Simulation summary

With HSE06@PBE, we obtain for MgZn₇Te₈ in Pm, no. 6 (uniaxial strain ε = +2.4% along [100]) a calculated band gap E_g of 2.12 eV.
Calculations on LaTiAl₂O₆ in R32, no. 155 (under 7.5 GPa pressure) with PET-OMat-S (machine-learned potential) yield a cell volume per atom of 10.1 Å^3/atom.
Experimentally, BaMn2As2 (I4/mmm) has an ordered moment of 3.9 μB (ThCr2Si2 type, for Mn). Calculations on BaMn₂As₂ in I4/mmm, no. 139 with PBEsol yield a highest spin moment of any atom of 3.203 μB.
Calculations on Cr2In in I4/mmm with SevenNet-l3i5 (machine-learned potential) yield a ΔE_f of 0.23 eV atom⁻¹.
Calculations on NbMnC in Pnc2, no. 30 (uniaxial strain ε = +1.2% along [001]) with SevenNet-0 (machine-learned potential) yield an E_strain of 0.524 meV per atom and a uniaxial stress (tension positive) of 1.172 GPa.
With LDA, we obtain for Hg₄ZnTe₅ in I-4m2, no. 119 (+2.25% (110) biaxial strain) an E_strain of 4.288 meV per atom and an avg. in-plane stress (+ = tension) of 0.964 GPa.
Experiment gives CuAlO2 (R-3m) a volume of 10.04 Å³/atom (diffraction). With PBE, we obtain for CuAlO2 in I-42d a cell volume per atom of 11.4 Å^3/atom.
Calculations on Al2SeS in P-6m2 (+0.8% biaxial strain in the (0001) plane) with PBE+D3(BJ) yield an E_strain of 0.942 meV per atom and an avg. in-plane stress (+ = tension) of 0.968 GPa.